Calculated properties

Q: What does PBE+D3 give for GeSnO2 (P4mm) (at 2 GPa)?
A: The calculated minimum direct energy gap is 1.541 eV.

Q: What does GGA-PBE give for KLaNb2O6 (P4/mmm)?
A: The calculated electronic band gap is 0.00 eV.

Q: What does PBE+D3(BJ) give for LaSbN2I2 (Pmm2)?
A: The density is 5.636 g/cm3, the mean nearest-neighbour distance is 2.518 Å, the a-axis length is 3.846 Å, the cell parameter along the b axis is 4.182 Å, the c-axis lattice parameter is 9.936 Å and the ⟨dNN⟩ (I site, 2-fold coordination) is 3.127 Å.

Task: estimate the GGA-PBE result for SnPbS2 (R-3m).
Answer: atomic volume 26.6 Å3/atom

Task: estimate the optB88-vdW result for CdIn₂GeO₆ (P-6m2) (remark: doubtful: it includes the strain energy of another functional's geometry).
Answer: formation energy per atom -1.47 eV atom⁻¹

Task: estimate the GGA-PBE result for scheelite-type lead tungsten oxide.
Answer: atomic volume 15.8 Å3/atom
Experimentally, it has a volume of 14.81 Å³/atom (290 K, diffraction).

Q: What does CHGNet 0.3.0 (machine-learned potential) give for cubic CaTiO3 (Pm-3m) (at 8 GPa)?
A: The atomic volume is 11.3 Å3/atom.
In experiments on CaTiO3 (Pnma) at ambient pressure, the volume is 11.18 Å³/atom (diffraction).

Task: estimate the PET-OMat-S (machine-learned potential) result for HfWO₅ (I4mm) (remark: without LO-TO splitting).
Answer: highest-frequency Γ mode without LO–TO splitting 991 1/cm